First-principles data

* BaBiPS4 [C2/m]: PET-OMAD-S (machine-learned potential) (remark: without LO-TO splitting) ω_max(Γ) 556 cm^-1
* FePdAl2 [P4/mmm]: HSE12s (remark: without LO-TO splitting) ω_max(Γ) 436 cm^-1
* AgCuCoSn [Pmmm]: HSE06 (remark: without LO-TO splitting) ω_max(Γ) 208 cm^-1
* C18H14O2Se2 [P-1]: SevenNet-l3i5+D3(BJ) (machine-learned potential) (remark: without LO-TO splitting) ω_max(Γ) 3158 cm^-1
* UCdO4 [R-3m]: r²SCAN (remark: without LO-TO splitting) ω_max(Γ) 659 cm^-1
* GaAlBP3 [Cm]: PBEsol (remark: without LO-TO splitting) ω_max(Γ) 689 cm^-1
* Ta2Ti3 [C2/m]: EAM (force field) (remark: without LO-TO splitting) ω_max(Γ) 268 cm^-1
* Ti5Al3C [P6_3/mcm]: PET-OMAD-S (machine-learned potential) (remark: without LO-TO splitting) ω_max(Γ) 695 cm^-1
* In3S4 [P-43m]: LDA (remark: without LO-TO splitting) ω_max(Γ) 281 cm^-1
* Eu4Sn3S2Te5 [Cm]: MACE-MPA-0 (machine-learned potential) (remark: without LO-TO splitting) ω_max(Γ) 187 cm^-1
* TiAu3 [Pm-3m]: PBEsol (remark: without LO-TO splitting) ω_max(Γ) 165 cm^-1
* BaHgPb [P6_3/mmc]: PBEsol (remark: doubtful: it relaxed to a cell whose proportions differ from the given one's by over 8%; without LO-TO splitting) ω_max(Γ) 121 cm^-1
* ZrFeSb [P63mc]: SevenNet-0 (machine-learned potential) (remark: without LO-TO splitting) ω_max(Γ) 203 cm^-1
* AgSeO2F [P2_1/m]: SevenNet-0 (machine-learned potential) (remark: without LO-TO splitting) ω_max(Γ) 797 cm^-1
* Co4Pt5Ni [P2/m]: EAM (force field) (remark: without LO-TO splitting) ω_max(Γ) 245 cm^-1
* HfAuSi2 [P4/nmm]: SevenNet-l3i5 (machine-learned potential) (remark: without LO-TO splitting) ω_max(Γ) 291 cm^-1
* La2Rh4PdBi3 [P-4m2]: MACE-MPA-0 (machine-learned potential) (remark: without LO-TO splitting) ω_max(Γ) 183 cm^-1
* Sr2PdAl [R3m]: N12 (remark: without LO-TO splitting) ω_max(Γ) 291 cm^-1
* K4ThS4 [C2/m]: SevenNet-l3i5+D3(BJ) (machine-learned potential) (remark: without LO-TO splitting) ω_max(Γ) 274 cm^-1
* Na5InF8 [C2/m]: PET-MAD-S 1.6 (machine-learned potential) (remark: without LO-TO splitting) ω_max(Γ) 471 cm^-1
* C4H3BrN2 [P2_1/c], P = 3 GPa: HSE06+D3(BJ) (remark: without LO-TO splitting) ω_max(Γ) 3227 cm^-1
* MoCo2PtSi5 [Cm]: MACE-MPA-0 (machine-learned potential) (remark: without LO-TO splitting) ω_max(Γ) 363 cm^-1
* Mg2Si [Fm-3m]: PBEsol (remark: without LO-TO splitting) ω_max(Γ) 282 cm^-1; vs experiment: highest zone-centre phonon 267 cm⁻¹ (at 300 K)
* Rh4AgCu [Amm2]: PET-OMat-S (machine-learned potential) (remark: without LO-TO splitting) ω_max(Γ) 227 cm^-1